Ag2HgGeS2Se2 in C2, Au substituting for Hg, 1 in 4 / HSE06 / calculated widest gap near the Fermi level: 0.623 eV / calculated gap between filled and empty levels: 0.000 eV
Na2ZnO2 in #14, Cd-on-Na substitution (Cd_{Na}) (site 1 of 2), 1 out of 16 / r2SCAN / calculated widest gap near the Fermi level: 1.548 eV / calculated gap between filled and empty levels: 0.000 eV
Ag3AsO4 in #2 / HISS / calculated widest gap near the Fermi level: 2.318 eV / calculated gap between filled and empty levels: 2.318 eV; vs measured: Ag3AsO4 (P-43n): optical gap 1.55 eV (from a Tauc plot for direct transitions, at an unstated temperature, by diffuse reflectance, on a powder)
GaAl6P7 in #146, In-on-Al substitution (In_{Al}) (site 2 of 2), 1 out of 12 / TASK / calculated widest gap near the Fermi level: 2.501 eV / calculated gap between filled and empty levels: 2.501 eV
Ga3AlP4 in #24 / HSE06 / calculated widest gap near the Fermi level: 2.267 eV / calculated gap between filled and empty levels: 2.267 eV
K2Sn2S5 in C2/c, As substituting for S (site 1 of 3), 1 in 20 / HSE06 (remark: doubtful) / calculated widest gap near the Fermi level: 1.503 eV; vs measured: undoped K2Sn2S5 (monoclinic, C2/c): band gap 2.36 eV
Cu2CdO4 in I41/a, N substituting for O, 1 in 16 / r2SCAN / calculated widest gap near the Fermi level: 0.644 eV / calculated gap between filled and empty levels: 0.644 eV
BaCu2GeS3Se in #1, neutral S vacancy defect (Vac_{S}) (site 3 of 3), calculated in a cell of 32 atoms / PBEsol / calculated widest gap near the Fermi level: 0.787 eV / calculated gap between filled and empty levels: 0.787 eV
MgZnGa4O8 in #160 / evGW@r²SCAN / calculated widest gap near the Fermi level: 5.146 eV / calculated gap between filled and empty levels: 5.146 eV; vs measured: MgZnGa4O8 (alloy, Fd-3m): band gap 4.75 eV (optical absorption)
Na2PbGeSe4 in #8, neutral Na vacancy defect (Vac_{Na}), calculated in a cell of 32 atoms / LDA (remark: doubtful) / calculated widest gap near the Fermi level: 1.200 eV / calculated gap between filled and empty levels: 0.000 eV
Al2In13Ga9Se24 in P31m, close pair / r²SCAN+D4 / calculated widest gap near the Fermi level: 0.972 eV / calculated gap between filled and empty levels: 0.972 eV
InGa6Sb7 in #8, neutral In antisite on the Ga site (In_{Ga}) (site 5 of 6), calculated in a cell of 42 atoms / r²SCAN+D3(BJ) / calculated widest gap near the Fermi level: 0.228 eV / calculated gap between filled and empty levels: 0.228 eV
wurtzite CdTe in P63mc / B1WC / calculated widest gap near the Fermi level: 1.721 eV / calculated gap between filled and empty levels: 1.721 eV; vs measured: CdTe (wurtzite, P63mc): band gap 1.53 eV (nanostructure, micro-photoluminescence)
Si2C3 in #8 / LDA / calculated widest gap near the Fermi level: 0.583 eV / calculated gap between filled and empty levels: 0.583 eV
spinel ZnGa2O4 in #227, W-on-Zn substitution (W_{Zn}), 1 out of 4 / DD-PBE0 (remark: doubtful: the moment doesn't fit the electron count, so bands are partly filled on this k-mesh) / calculated widest gap near the Fermi level: 3.542 eV / calculated gap between filled and empty levels: 0.000 eV / net spin moment of the cell: 3.75 μB / largest spin moment on one atom: 1.814 μB
BeZn2STe2 in #186, Se-on-S substitution (Se_{S}), 1 out of 8 / r²SCAN+rVV10 / calculated widest gap near the Fermi level: 1.027 eV / calculated gap between filled and empty levels: 1.027 eV
GaAl3Sb4 in #9, Ge-on-Al substitution (Ge_{Al}) (site 1 of 3), 1 out of 12 / HSE06 / calculated widest gap near the Fermi level: 0.749 eV / calculated gap between filled and empty levels: 0.000 eV
Zn2CrAl3O8 in #166 / HSE06 / calculated widest gap near the Fermi level: 5.164 eV / calculated gap between filled and empty levels: 5.164 eV / largest spin moment on one atom: 2.611 μB
cubic GaN, F-on-N substitution (F_{N}), 1 out of 16 / r2SCAN / calculated widest gap near the Fermi level: 1.378 eV / calculated gap between filled and empty levels: 1.378 eV; vs measured: undoped GaN (zinc blende, F-43m): band gap 3.28 eV (direct)
AgAlO2 in #194, Ga-on-Al substitution (Ga_{Al}), 1 out of 8 / N12 / calculated widest gap near the Fermi level: 1.673 eV / calculated gap between filled and empty levels: 1.673 eV; vs measured: undoped AgAlO2 (Pna21): band gap 2.95 eV (powder)
CaCdC2O6 in R-3 / HSE06 / calculated widest gap near the Fermi level: 5.547 eV / calculated gap between filled and empty levels: 5.547 eV
scheelite-type CaMoO4 in I41/a, Cu substituting for Ca, 1 in 4 / CAM-B3LYP (remark: doubtful) / calculated widest gap near the Fermi level: 6.484 eV; vs measured: undoped CaMoO4 (I41/a): band gap 4.76 eV (single crystal, optical absorption edge)
CaZnHf2N4 in #63 / r2SCAN / calculated widest gap near the Fermi level: 0.991 eV / calculated gap between filled and empty levels: 0.991 eV
scheelite-type ZrSiO4 / N12 / calculated widest gap near the Fermi level: 4.339 eV / calculated gap between filled and empty levels: 4.339 eV; vs measured: ZrSiO4 (I41/amd): band gap 7.1 eV (estimate from synchrotron-excited luminescence spectra)